YAH (yttrium orthoaluminate)
functional: PBE
volume: 12.0 Å³ per atom
observed: volume = 12.34 Å³/atom (diffraction)

PbGeF6 (space group P-1, #2)
functional: r2SCAN
volume: 12.8 Å³ per atom

Sr2MnWO6 (space group P2_1/c, #14)
functional: r2SCAN+U+rVV10
volume: 12.8 Å³ per atom
observed: volume = 12.92 Å³/atom (diffraction)

Pb2Bi2S5 (space group P-3m1, #164)
functional: r2SCAN+rVV10
volume: 26.1 Å³ per atom

Na4Mg(C2)(CN2)2 (space group I4mm, #107)
functional: r2SCAN
volume: 12.1 Å³ per atom

NaBaAs (space group P63/mmc)
functional: r2SCAN+rVV10
volume: 29.8 Å³ per atom

NiMnO3 (space group P6_322, #182)
functional: r2SCAN
volume: 9.8 Å³ per atom

Na11Mn8(PO4)P8 (space group P2, #3)
functional: r2SCAN
volume: 18.2 Å³ per atom

sodium niobate (space group Im-3, #204)
functional: r2SCAN
volume: 11.8 Å³ per atom
observed: NaNbO3 (Pbcm): volume = 11.92 Å³/atom (diffraction)

RbKInGa2 (space group I4/mmm)
functional: r2SCAN
volume: 31.4 Å³ per atom

MoReB (space group Fmmm, #69)
functional: r2SCAN
volume: 11.8 Å³ per atom

CrF2 (space group C2/m)
functional: PBE
volume: 13.6 Å³ per atom
observed: CrF2 (P21/c): volume = 12.96 Å³/atom (diffraction)

Ti3Fe4Pd2Ga3 (space group P-3m1, #164)
functional: r2SCAN
volume: 13.5 Å³ per atom

K2CoPdF6 (space group P-1)
functional: r2SCAN+U
volume: 14.4 Å³ per atom

Y2MnRuO7 (space group Imma, #74)
functional: r2SCAN+U
volume: 11.5 Å³ per atom

WBe2C2 (space group P-3m1, #164)
functional: r2SCAN
volume: 8.2 Å³ per atom

CeV2Si2N (space group P4/mmm)
functional: PBE
volume: 14.5 Å³ per atom

lithium hexafluoroaurate (space group R-3c, #167)
functional: r2SCAN
volume: 12.6 Å³ per atom

strontium mononitride (space group P-62m, #189), NSP calculation
functional: r2SCAN+rVV10
volume: 17.2 Å³ per atom

Li3Zn2VN4 (space group C2)
functional: PBEsol
volume: 9.9 Å³ per atom

Y9Co2Zn8 (space group Cmmm, #65)
functional: r2SCAN
volume: 21.8 Å³ per atom

TlFe(SeO4)2 (space group P-3m1, #164)
functional: r2SCAN
volume: 16.5 Å³ per atom

Y4Sc2O9 (space group C2/m, #12)
functional: PBE
volume: 13.1 Å³ per atom

SrLa2Ga2O7 (space group I4/mmm, #139)
functional: PBE0
volume: 12.7 Å³ per atom